Computed values

Within N12, Mo3Ru4Zn (space group R-3m) is found to have a density of states within about 0.2 eV of the Fermi level of 1.117 states/eV per atom.
Within rev-vdW-DF2, YCl$_3$ (space group Pmmn, no. 59) is found to have a volume of 27 Å³ per atom. In experiments on YCl3 (C2/m), the volume is 31.05 Å³/atom (diffraction).
Within HSE06, K$_4$CdAs$_2$ (space group R-3m, no. 166) is found to have a calculated band gap of 1.2 eV.
Within r²SCAN+D3(BJ)-ATM, C$_{14}$H$_4$S$_{12}$ (space group P-1, no. 2) (under 2 GPa) is found to have a volume of 14 Å³ per atom. In the lab, C14H4S12 (P-1) at ambient pressure shows a volume of 15.67 Å³/atom (292 K, diffraction).
Within optB86b-vdW, ordered Mg$_{0.25}$Zn$_{0.75}$Pd (space group P4/mmm, no. 123) is found to have a volume of 14 Å³ per atom.
Within PBEsol, LaCoGa$_6$ (space group P4/mmm, no. 123) is found to have a volume of 18 Å³ per atom.
Within r2SCAN, Sr$_2$SiPtO$_6$ (space group I4/m, no. 87) (remark: doubtful) is found to have a hole mass (harmonic mean over directions) of 1.558 m_e.
PdNi$_2$Cd (space group P4/mmm, no. 123) was studied in v2-sregTM, where its density of states within about 0.2 eV of the Fermi level equals 0.799 states/eV per atom, its mean Fermi velocity equals 3.539 10⁵ m/s, its spin polarisation near the Fermi level equals -54.62 % and its largest spin moment on one atom equals 0.542 μB.
Within OFR2, VTi2Si3C6 (space group P3m1) (+2% uniaxial strain along [11-20]) is found to have a density of states within about 0.4 eV of the Fermi level of 0.296 states/eV per atom, an energy relative to the unstrained cell of 3.911 meV/atom and a uniaxial stress, positive in tension of 5.676 GPa.
CoPtNi3Al5 (space group I4mm) was studied in MACE-MPA-0 (machine-learned potential), where its bulk modulus equals 177 GPa.
Within PBEsol, Zr$_5$TeS$_3$ (space group Cm, no. 8) is found to have a volume of 21 Å³ per atom.
Within PBEsol, ordered Hg$_{0.25}$Mg$_{0.75}$S$_{0.25}$Te$_{0.75}$ (space group R3m, no. 160) is found to have a volume of 31 Å³ per atom.
Within vdW-DF3-opt2, urea phase IV (CH$_4$N$_2$O) (under 1 GPa) is found to have a hole mass (harmonic mean over directions) of 3.674 m_e.
AgZn$_2$GaS$_4$ (space group Aem2, no. 39) was studied in HSE06, where its density equals 4.349 g/cm³, its mean distance to the nearest neighbour equals 2.324 Å, its lattice constant a equals 7.748 Å, its lattice constant b equals 7.663 Å and its lattice constant c equals 11.23 Å.
Fe$_3$Co$_2$ (space group P-3m1, no. 164) was studied in PBEsol (remark: doubtful), where its magnetocrystalline anisotropy (positive for an easy axis) equals -0.043 meV/atom.
Within PBEsol, Ca$_3$Ga$_2$O$_6$ (space group I4/mmm, no. 139) (uniaxial strain ∥ [100]: -2%) is found to have a volume of 12 Å³ per atom.